formula	symmetry	system	theory	remark	result	observed
Mn-Fe-Ni compound MnFeNi6	P4/mmm, no. 123	-	LDA	-	V/N 10.3 A^3/atom	-
pyrite-type PtBi2	Pa-3	-	GGA-PBEsol	-	density of states within about 0.4 eV of the Fermi energy 0.377 states/eV per atom	-
alpha-BW	I41/amd, no. 141	-	LDA	-	V/N 10.1 A^3/atom	volume = 10.27 Å³/atom (diffraction)
BiTaF8 (bismuth tantalum fluoride)	Cmmm, no. 65	pressure: 1.5 GPa	vdW-DF-cx	-	V/N 13.4 A^3/atom	-
Co-Ni-Al compound Co2Ni2Al3	R-3m, no. 166	-	MEAM (force field)	without LO-TO splitting	highest-frequency Γ mode without LO–TO splitting 379 1/cm	-
SrLa2NiO5 (strontium lanthanum nickel oxide)	I4/mcm, no. 140	-	PBE+U	-	largest local spin magnetic moment μ_spin 1.710 μB	-
Janus SSeSn	P3m1, no. 156	-	HSE	-	calculated electronic band gap 1.45 eV	SSeSn (alloy, P-3m1): band gap = 1.59 eV (nanostructure, diffuse reflectance)
GeSb2SeTe3	-	two-dimensional crystal	PBE0@PBE	doubtful	electron affinity 4.56 eV	-
Ni-Fe compound NiFe	Pm-3m, no. 221	-	EAM (force field)	-	V/N 11.6 A^3/atom	NiFe (P4/mmm): volume = 11.49 Å³/atom (diffraction)
C5Si2TiV2	R3m, no. 160	-	MACE-MPA-0 (machine-learned potential)	-	E_form -0.10 eV atom⁻¹	-
ScPb2TaO6	Amm2	-	GGA-PBE	doubtful: it includes the strain energy of another functional's geometry	E_form -2.42 eV atom⁻¹	-
bridgmanite (MgO3Si)	-	pressure: 2.5 GPa	r²SCAN	-	V/N 8.0 A^3/atom	MgO3Si (Pnma) at ambient pressure: volume = 8.13 Å³/atom (diffraction)